According to vdW-DF-C09, Ti4Cr2AlSn (R-3m) has a ΔE_f of -0.2 eV/atom.

At the GFN1-xTB (tight binding) level, hexagonal gallium nitride (-1% uniaxial strain along [11-20]) shows a mean atomic volume of 13 Å³ per atom. Experimentally, unstrained GaN (P63mc) has a volume of 11.52 Å³/atom (diffraction).

At the PET-OMat-S (machine-learned potential) level, monoclinic HfO2 (P21/c) (+1% biaxial strain in the (001) plane) shows a mean atomic volume of 12 Å³ per atom. As measured, unstrained HfO2 (P21/c) has a volume of 11.53 Å³/atom (diffraction).

At the r2SCAN+rVV10 level, CdI2-type palladium ditelluride shows a mean density of states in a window of roughly ±0.2 eV centred on E_F of 0.462 states/eV per atom and an avg. Fermi velocity v_F of 6.681 10⁵ m/s.

At the LDA (VWN) level, ordered Sn0.25Ge0.75 (P3m1, No. 156) (+1.5% biaxial strain in the (11-20) plane) shows a mean density of states in a window of roughly ±0.2 eV centred on E_F of 0.104 states/eV per atom.

According to revPBE, Al8Cu6IrRu (Cmmm, No. 65) (-0.5% uniaxial strain along [100]) has a calculated E_g of 0.0 eV.

According to SCAN, VTi2HfO8 (Cmmm, No. 65) (+1.6% biaxial strain in the (010) plane) (remark: doubtful: the average over energy may be far from the value at the Fermi level itself, and can even change the other way) has a mean density of states in a window of roughly ±0.4 eV centred on E_F of 0.227 states/eV per atom and a spin polarization P close to the Fermi level of 99.61 %.

According to DFT-PBE, ZnFeMn2C (P4/mmm, No. 123) (-0.8% uniaxial strain along [001]) has a mean density of states in a window of roughly ±0.2 eV centred on E_F of 0.709 states/eV per atom, a spin polarization P close to the Fermi level of -66.52 %, a maximum local spin moment of 2.416 μ_B, a strain energy E_s of 0.615 meV per atom and a uniaxial stress (+ tensile, − compressive) of -2.387 GPa.

At the rev-vdW-DF2 level, PtAs2 (platinum diarsenide) (Pa-3, No. 205) shows a ΔE_f of -0.5 eV/atom. In the lab, it shows a formation enthalpy of -176 kJ/mol, or -0.607 eV per atom (give or take 0.051, at 298 K, from decomposition pressures by torsion effusion).

At the PBE+rVV10L level, Mo2S2SeTe (P3m1) shows a mean atomic volume of 21 Å³ per atom.

According to HSE06@PBE, Cd3HgS2Se2 (P3m1, No. 156) (+2% biaxial strain in the (0001) plane) has a calculated E_g of 1.1 eV.

According to MACE-MPA-0 (machine-learned potential), MgZnGe2O6 (R3) (-2.4% uniaxial strain along [11-20]) has a strain energy E_s of 4.682 meV per atom and a uniaxial stress (+ tensile, − compressive) of -6.089 GPa.

According to DFT-PBEsol, Fe7Cr5Y (Imm2, No. 44) (-2% biaxial strain in the (001) plane) has a net spin moment of 0.5 Bohr magnetons per atom.

At the PET-MAD-S 1.6 (machine-learned potential) level, PdPtTi2Si4 (Pm, No. 6) (+1% uniaxial strain along [010]) shows a mean atomic volume of 15 Å³ per atom.

According to DFT-PBEsol, fcc nickel has a Debye characteristic temperature from elastic data of 520.6 K. Experimentally, it has a Debye temperature of 375 K (coarse-grained).

According to DFT-PBE, MgSiN2 (magnesium silicon nitride) (P3m1, No. 156) has a bulk modulus of 150 GPa. As measured, MgSiN2 (Pna21) has a bulk modulus of 184 GPa (powder).

According to DFT (r2SCAN), Ta2W2Mo3 (C2/m) has a mean density of states in a window of roughly ±0.2 eV centred on E_F of 0.407 states/eV per atom.

According to DFT (r2SCAN), ZnBeSTe (Cm, No. 8) has a lattice parameter a of 12.69 Å, a unit cell dimension b of 3.902 Å, a lattice parameter c of 6.828 Å, a crystallographic density D_x of 4.667 g/cm^3, an average nearest-neighbor distance ⟨d_NN⟩ of 2.268 Å and a lattice parameter β (conventional cell) of 99.95 degrees.

According to MACE-MPA-0 (machine-learned potential), Nb4MnC2S4 (P2/m) (+3% uniaxial strain along [100], other dimensions held) has a strain energy E_s of 8.553 meV per atom and a uniaxial stress (+ tensile, − compressive) of 5.879 GPa.

At the DFT (r2SCAN) level, BiNbTa2O10 (Pm, No. 6) shows a ΔE_f of -2.4 eV/atom.

At the MACE-MPA-0 (machine-learned potential) level, ordered Si0.5Sn0.5 (Fm-3m, No. 225) (-0.75% biaxial strain in the (001) plane) (remark: without LO-TO splitting) shows a maximum zone-center phonon frequency (no LO-TO splitting) of 187 cm^-1.

According to DFT-PBE, Heusler AlRu2Ta (Fm-3m, No. 225) (remark: doubtful) has a mean density of states in a window of roughly ±0.2 eV centred on E_F of 0.033 states/eV per atom.

According to PW91, hexagonal FeInO3 has a mean density of states in a window of roughly ±0.2 eV centred on E_F of 0.385 states/eV per atom, a spin polarization P close to the Fermi level of 35.14 % and a maximum local spin moment of 3.890 μ_B.

At the optB86b-vdW level, BAlPSb (P3m1, No. 156) shows a hole eff. mass (directional harmonic avg.) of 0.267 m0.

According to DFT-PBE, TaSi (Cmmm) has a bulk modulus of 180 GPa.

According to PET-MAD-S 1.6 (machine-learned potential), MgCdSSe (P3m1, No. 156) has a mean atomic volume of 26 Å³ per atom.

According to DFT-PBEsol, BaSrZr2O6 (Fm-3m) has a crystallographic density D_x of 5.821 g/cm^3, an average nearest-neighbor distance ⟨d_NN⟩ of 2.250 Å, a lattice parameter a of 8.313 Å and a mean bond length between the Zr site and its 6 nearest neighbours of 2.078 Å.

At the DFT-PBEsol level, CsSnCl3 (cesium tin chloride) (Pm-3m, No. 221) (on the lattice of CsSnBr3) shows a calculated E_g of 1.3 eV. In the lab, unstrained CsSnCl3 (cubic perovskite, Pm-3m) shows a band gap of 2.83 eV (powder, 300 K, UV-visible diffuse reflectance).

According to PBE+SOC, ordered In0.4Al0.6As (R3m, No. 160) has a calculated lowest direct band-gap energy E_dir of 0.646 eV.

According to DFT-PBEsol, SnZrPb2O6 (P4/mmm, No. 123) has a ΔE_f of -2.0 eV/atom.

According to rev-vdW-DF2, face-centered cubic gold has an elastic stiffness coefficient c44 of 33.15 GPa, a Voigt-Reuss-Hill Poisson ratio ν_VRH of 0.434, an isotropic aggregate V_P of 3.181 km s⁻¹, a polycrystalline transverse sound velocity of 1.088 km s⁻¹ and a Debye characteristic temperature from elastic data of 141.7 K. Measurements on Au (Fm-3m) find a C44 of 42 GPa (cubic, single crystal, 296.5 K), a Poisson's ratio of 0.42 (fcc, as drawn), a longitudinal speed of sound of 3.24 km/s (293 K, hard drawn), a transverse speed of sound of 1200 m/s (293 K, hard drawn) and a Debye temperature of 178 K (fcc, 298 K, calorimetric).

At the SevenNet-0+D3(BJ) (machine-learned potential) level, BaSbCl (Cc, No. 9) (+0.5% uniaxial strain along [010]) (remark: doubtful: it relaxed to a cell whose proportions differ from the given one's by over 8%) shows a minimum optical phonon frequency ω_min at the Γ point (imaginary modes negative) of 32.93 cm^-1.